## monoclinic Nb6C5
DFT (PBE) results
calculated band gap Eg: 0.00 eV
lab value: Nb6C5 (phase not stated): band gap = 0 eV (a metal, no gap)

## K2ZrAs2Se6 (P-3, #147)
r2SCAN+rVV10 results
calculated band gap Eg: 1.70 eV

## tetradymite-type Sb2Te2Se (R-3m, #166)
r2SCAN+rVV10 results
calculated band gap Eg: 0.19 eV
lab value: band gap = 0.34 eV (296 K, optical transmission)

## La3RuI3 (P21/m, #11)
r2SCAN+rVV10 results
calculated band gap Eg: 0.00 eV

## FrRbHfF6 (P63mc)
DD-r2SCANH with spin-orbit coupling results
calculated band gap Eg: 11.35 eV

## BaCrPa2N5 (Immm, #71)
DFT (r2SCAN) results
calculated band gap Eg: 0.60 eV

## Mn2RhCu (I4/mmm, #139)
DFT (r2SCAN) results
calculated band gap Eg: 0.00 eV

## ThGeOS2 (P4/nmm)
hybrid DFT (HSE06) results
calculated band gap Eg: 0.92 eV

## Cu2In2SiS6 (Cc, #9)
r2SCANh results
calculated band gap Eg: 1.54 eV

## Al(OH)F2 (C2, #5)
DFT (r2SCAN) results
calculated band gap Eg: 6.95 eV

## CsRu(PO4)2 (C2/m)
r2SCANh results
calculated band gap Eg: 1.98 eV

## Cs4BiSbCl12 (R-3m, #166)
hybrid DFT (HSE06) results
calculated band gap Eg: 1.04 eV

## As2TeSe2 (Cm, #8)
HSE06+D3 results
calculated band gap Eg: 0.60 eV
lab value: As2TeSe2 (amorphous): optical gap = 1.0 eV (298 K, glass; edge at 15% transmission, 0.178 cm thick (absorption about 8 cm-1), optical transmission)

## cinnabar HgTe (P3121, #152), start: r²SCAN
GW (G0W0@r2SCAN) results
calculated band gap Eg: 0.98 eV
lab value: HgTe (zincblende, F-43m): band gap = 0.0 eV (298 K, zero-gap, direct)

## CsRbSn2I6 (Fm-3m)
HSEsol results
calculated band gap Eg: 0.46 eV
lab value: Cs0.5Rb0.5SnI3 (alloy, Pnma): band gap = 1.5 eV (film, photoluminescence peak)

## Ba2Cu2ThSe5 (C2/m, #12)
rev-vdW-DF2 results
calculated band gap Eg: 0.65 eV